{"formula": "SrCaMg2", "sg": "C2/m", "xc": "SevenNet-0 (machine-learned potential)", "volume [A^3/atom]": 34.1}
{"formula": "LaY3PSbBi2", "sg": "Pm, No. 6", "xc": "DFT-HSE06", "volume [A^3/atom]": 29.8}
{"formula": "MgNa2SnTe4", "sg": "I-4", "xc": "DFT-r2SCAN", "remark": "doubtful: it relaxed to a cell whose proportions differ from the given one's by over 8%", "volume [A^3/atom]": 37.5}
{"formula": "Cd2ZnTe3", "sg": "Cmc21, No. 36", "xc": "DFT-r2SCAN", "volume [A^3/atom]": 32.9}
{"formula": "La2Ag2O5", "sg": "C2/m, No. 12", "case": "-1.5% equibiaxial strain in (100)", "xc": "DFT-PBEsol", "volume [A^3/atom]": 14.6}
{"formula": "AlB2-type hafnium diboride", "xc": "DFT-r2SCAN", "volume [A^3/atom]": 9.9, "experiment": "volume 9.90 Å³/atom (diffraction)"}
{"formula": "Li3NbSe2Te2", "sg": "Cmm2, No. 35", "xc": "MACE-MPA-0 (machine-learned potential)", "volume [A^3/atom]": 33.2}
{"formula": "ordered Ga0.6Al0.4P0.4Sb0.6", "sg": "R3m, No. 160", "xc": "DFT-HSE06", "volume [A^3/atom]": 25.3}
{"formula": "ordered In0.5Al0.5BP2", "sg": "Pm, No. 6", "xc": "DFT-HSE06", "volume [A^3/atom]": 17.0}
{"formula": "CaF2-type nickel disilicide", "xc": "OFR2", "volume [A^3/atom]": 13.0, "experiment": "volume 13.17 Å³/atom (diffraction)"}
{"formula": "YCoGa5", "sg": "P4/mmm, No. 123", "xc": "DFT-r2SCAN", "volume [A^3/atom]": 16.9}
{"formula": "iridarsenite (iridium diarsenide)", "xc": "DFT-PBEsol", "volume [A^3/atom]": 17.5, "experiment": "volume 17.34 Å³/atom (diffraction)"}
{"formula": "FeCo3Al2", "sg": "P4/mmm", "xc": "HSEsol", "volume [A^3/atom]": 11.3}
{"formula": "ZrSi2O6", "sg": "P-31m, No. 162", "xc": "DFT-PBEsol", "volume [A^3/atom]": 9.4}
{"formula": "ordered LaPtSb0.5P0.5", "sg": "P3m1, No. 156", "xc": "DFT-r2SCAN", "volume [A^3/atom]": 23.5}
{"formula": "Bi3Tl3Se2STe3", "sg": "Cm, No. 8", "xc": "OFR2", "volume [A^3/atom]": 31.1}